{"compound": "NbO8TaY2", "space_group": "C2", "system": "biaxially strained by +2% in the (001) plane, cell otherwise fixed", "method": "PBEsol", "hole conductivity effective mass (directional harmonic mean) [m₀]": 1.786, "strain energy [meV per atom]": 9.080, "average of the two in-plane principal stresses (tension taken as positive) [GPa]": 6.069}
{"compound": "fluorite-type H2Lu", "expt.": "volume 10.62 Å³/atom (diffraction)", "method": "PET-OMAD-S (machine-learned potential)", "atomic volume [A^3/atom]": 10.2}
{"compound": "Al6BaHfNi4", "space_group": "P6/mmm", "method": "revPBE", "calculated E_gap [eV]": 0.00}
{"compound": "NaYSe2", "space_group": "R-3m", "method": "MACE-MPA-0 (machine-learned potential)", "lowest zone-center optical phonon frequency (negative if imaginary) [1/cm]": 115.3}
{"compound": "AuNiSn2", "space_group": "P-6m2", "method": "AM05", "calculated E_gap [eV]": 0.00}
{"compound": "GeSi3C3Sn", "space_group": "R3m", "method": "PBE", "density of states within about 0.2 eV of the Fermi energy [states/eV per atom]": 0.239}
{"compound": "BaFeO3", "space_group": "Pm-3m", "system": "strained +2.25% in shear between [001] and [110]", "expt.": "unstrained BaFeO3 (cubic perovskite, Pm-3m): saturation moment per atom 0.7 μB (powder, in a saturating field, magnetisation)", "method": "HSE06", "magnetic moment [μB per atom]": 0.80}
{"compound": "ordered InP0.5Sb0.5", "space_group": "R3m", "system": "strained +4.5% in shear between [1-100] and [11-20]", "method": "r2SCAN", "strain energy [meV per atom]": 4.972, "τ [GPa]": 1.207}
{"compound": "Al2Ni", "space_group": "Cmcm", "method": "MACE-MPA-0 (machine-learned potential)", "formation energy per atom [eV/atom]": -0.36}
{"compound": "Fe5B2P", "space_group": "I4/mcm", "system": "+3% biaxial strain in the (001) plane", "method": "PBEsol", "remark": "doubtful", "strain energy [meV per atom]": 14.49}
{"compound": "CuNi", "space_group": "Pmmn", "system": "(001) plane strained biaxially by -0.75%", "method": "MEAM (force field)", "strain energy [meV per atom]": 1.141, "average of the two in-plane principal stresses (tension taken as positive) [GPa]": -2.199}
{"compound": "rutile F2Ni", "space_group": "P42/mnm", "expt.": "band gap 9.0 eV", "method": "PBEsol", "calculated minimum direct energy gap [eV]": 1.161}
{"compound": "cubic AgBiCl6Cs2", "system": "biaxially strained by -3.6% in the (111) plane, cell otherwise fixed", "method": "GLLB-SC", "hole conductivity effective mass (directional harmonic mean) [m₀]": 0.419}
{"compound": "AlAs4GaIn2", "space_group": "P-4m2", "method": "r2SCAN", "calculated minimum direct energy gap [eV]": 0.723}
{"compound": "ordered In0.4Sc0.6N", "space_group": "Immm", "method": "PET-OMAD-S (machine-learned potential)", "isotropic shear modulus μ (Hill approximation) [GPa]": 113.6, "Hill-averaged Young's modulus [GPa]": 283.9}
{"compound": "Ni3AgCu2Bi2", "space_group": "Pmm2", "system": "-0.8% uniaxial strain along [010]", "method": "LDA", "density of states within about 0.2 eV of the Fermi energy [states/eV per atom]": 0.649}
{"compound": "Ga2In2P3Sb", "space_group": "Cmm2", "system": "Imm2-type ordering", "method": "PET-OMat-S+D3(BJ) (machine-learned potential)", "relative energy vs. Amm2 ordering [meV per atom]": -3.115}
{"compound": "ordered NiGe0.5Si0.5", "space_group": "Pmn21", "method": "PET-OMat-S (machine-learned potential)", "atomic volume [A^3/atom]": 12.9}
{"compound": "MgO5Sn2", "space_group": "Cmcm", "system": "[010] axis strained uniaxially by +2%", "method": "PBE", "remark": "doubtful", "hole conductivity effective mass (directional harmonic mean) [m₀]": 1.610}
{"compound": "LiMgPdSn-type AlCoMnV", "method": "PBE", "formation energy per atom [eV/atom]": -0.40}
{"compound": "anti-CdI2-type CTa2", "system": "(0001) plane strained biaxially by -2%", "method": "WC", "remark": "doubtful", "mean magnitude of the group velocity on the Fermi surface [10⁵ m/s]": 3.892}
{"compound": "BaS", "space_group": "F-43m", "method": "r2SCAN", "E − E_rocksalt [meV per atom]": 295.2}
{"compound": "Ag3InO2", "space_group": "Cmme", "method": "r2SCAN", "formation energy per atom [eV/atom]": -0.24}
{"compound": "Ga2LuAlO6", "space_group": "R3", "method": "PBE", "formation energy per atom [eV/atom]": -2.47}
{"compound": "CaMgTe2", "space_group": "P3m1", "system": "(0001) plane strained biaxially by +3.6%", "method": "PBEsol", "calculated minimum direct energy gap [eV]": 1.813}
{"compound": "Ga4NP3", "space_group": "Amm2", "method": "MACE-MPA-0 (machine-learned potential)", "atomic volume [A^3/atom]": 18.4}
{"compound": "KMgBO3", "space_group": "P63/mmc", "method": "PBE0@PBE", "calculated E_gap [eV]": 6.86}
{"compound": "TiBr4", "space_group": "C2/c", "system": "+1.2% biaxial strain in the (001) plane", "method": "PBE+D3(BJ)", "CBM effective mass [m₀]": 3.53}
{"compound": "Pt", "space_group": "Fm-3m", "expt.": "volume 15.08 Å³/atom (diffraction)", "method": "PBE", "atomic volume [A^3/atom]": 15.6}
{"compound": "ordered Mg0.25Zn0.75S", "space_group": "Pmm2", "method": "PBE", "CBM effective mass [m₀]": 0.19}
{"compound": "BaCaO6Ti2", "space_group": "Fm-3m", "system": "(111) plane strained biaxially by -0.75%", "method": "PBEsol", "strain energy [meV per atom]": 1.675, "average of the two in-plane principal stresses (tension taken as positive) [GPa]": -2.876}
{"compound": "ordered Sn0.25Si0.25Ge0.5", "space_group": "P31m", "system": "(0001) plane strained biaxially by +1.5%", "method": "PBEsol", "strain along the (0001) plane normal [%]": -0.524}